Simulation summary

[GGA-PBEsol] cubic BaTiO3 (space group Pm-3m): volume = 13 Å³/atom; vs experiment: volume 13.14 Å³/atom (298 K, diffraction)
[r2SCAN+rVV10] LaBaNO (space group R3m, #160): mean electron effective mass = 0.64 m_e
[GGA-PBEsol] 4Hb-TaSe2 (space group P63/mmc): density of states within about 0.4 eV of the Fermi level = 0.543 states/eV per atom
[rVV10] IrRhGe4 (space group I41/amd), (110) surface, 8.3 Å film (remark: doubtful: it includes the strain energy of another functional's geometry): surface energy = 1.1 J/m2